Simulation summary

Within PBEsol+DMFT, W₃CrTa₄N₄ (I4mm) is found to have a computed energy gap of 0.00 eV.
Within r²SCAN+SOC, InPd₂ (C2/m) is found to have a ΔH_f of -0.56 eV per atom. Experiment gives InPd2 (Pnma) a formation enthalpy of -181.2 kJ/mol (powder, 320 K, liquid-tin solution calorimetry).
Hf3ZrO2 (C2/m) was studied in DFT-r2SCAN, where its ΔH_f equals -1.90 eV per atom.
Within MACE-MPA-0 (machine-learned potential), AgLi₃Sr₄Te₄F₄ (I4̄2m) (-2% axial strain in the [110] direction) is found to have a volume per atom of 22.6 Å³/atom.
Within DFT-r2SCAN, a sheet of TaS₂ (in-plane uniaxial ε = +2.4%, ⊥ shortest lattice translation) is found to have a near-Fermi-level density of states (DOS, window half-width ≈ 0.2 eV) of 0.783 states/eV per atom, an E_strained − E_unstrained of 6.403 meV/atom and a 2D uniaxial stress σ (positive in tension) of 2.668 N/m.
Al₈Pt₂Rh₃Ir₃ (C2/m) was studied in DFT-r2SCAN, where its ΔH_f equals -1.06 eV per atom.
ordered Cd₀.₅Hg₀.₅S₀.₅Se₀.₅ (Pmm2) was studied in DFT (LDA), where its volume per atom equals 26.4 Å³/atom.
Within DFT-PBEsol, Ba2PtCu (R3m) (-2.25% biaxial strain in the (0001) plane, other dimensions held) is found to have a near-Fermi-level density of states (DOS, window half-width ≈ 0.2 eV) of 0.971 states/eV per atom, a mean carrier speed at the Fermi energy of 2.784 10⁵ m/s, an E_strained − E_unstrained of 9.745 meV/atom and a half-trace of the in-plane stress tensor (compression negative) of -1.897 GPa.
AlHgCoRh (F4̄3m) (lattice fixed to that of RhCoZnAl) was studied in DFT-r2SCAN, where its θ_D from the mean sound velocity equals 342.4 K.
Within DFT-PBEsol, MnY₂S₄ (Cmc2₁) (ferromagnetic (001) planes stacked antiferromagnetically) is found to have a mass per unit volume of 4.181 g cm⁻³ and an average distance from each atom to its closest neighbor of 2.568 Å. Experiment gives MnY2S4 (MnY2S4 type, Cmc21) a density of 3.94 g/cm³.
Au₅VAs (P4/mmm) was studied in DFT-PBEsol (remark: not the ground state), where its frequency of the lowest Γ-point optical mode (negative values denote imaginary frequencies) equals 54.17 cm⁻¹.
Within r²SCAN-L, AgSnBi2Te4 (P2/m) (at 8 GPa) is found to have a near-Fermi-level density of states (DOS, window half-width ≈ 0.2 eV) of 0.376 states/eV per atom.
Hf5MoRu4 (P4/mmm) was studied in HISS, where its computed energy gap equals 0.00 eV.
Within DFT-HSE06, Bi₄Au₄Sr (I4/m) is found to have a computed energy gap of 0.00 eV.
Within HISS, Mg₅FeY₃ (P6̄2m) (lattice fixed to that of Y₃FeIn₅) is found to have a computed energy gap of 0.00 eV.
CsRbNa2Cd2O4 (C2) (-2.4% biaxial strain in the (001) plane) was studied in DFT-HSE06, where its computed energy gap equals 2.68 eV.
Zn₄FeSc₂Ge₂ (I4/mmm) (lattice fixed to that of Sc₂FeAl₄Ge₂) was studied in DFT (LDA), where its net magnetization equals 0.20 μB per atom.
Within DFT-r2SCAN, TiVO4 (I-4m2) is found to have a net magnetization of 0.17 μB per atom.
Within MEAM (force field), NiFe₅Mn (R3m) is found to have an elastic modulus C44 of 37.11 GPa, a Poisson's ratio (Voigt–Reuss–Hill average) of 0.370, a longitudinal sound velocity v_l (polycrystalline) of 5.419 km s⁻¹, a speed of sound (shear waves, polycrystal) of 2.458 km s⁻¹ and a θ_D from the mean sound velocity of 362.6 K.
NbZr₂S₃Te₃ (P3m1) was studied in PBEsol+DMFT, where its highest long-lived on-site d-electron moment in the paramagnetic (PM) phase equals 0.340 Bohr magnetons, its maximum instantaneous local moment of a d shell equals 1.763 Bohr magnetons and its effective mass enhancement equals 1.153.
Within r²SCAN+rVV10, RhYC (P4₂/mmc) is found to have a near-Fermi-level density of states (DOS, window half-width ≈ 0.2 eV) of 0.467 states/eV per atom.
Within DFT-PBEsol, InFeMn₂N (P4/mmm) is found to have a net magnetization of 0.71 μB per atom.
Within PET-OMat-S (machine-learned potential), Fe3Cu3C2 (R32) is found to have a ΔH_f of 0.30 eV per atom.
Within PET-OMAD-S (machine-learned potential), AgSn2InTe4 (Imma) (Imma order with 46% unlike pairs) is found to have a ΔH_f of -0.23 eV per atom.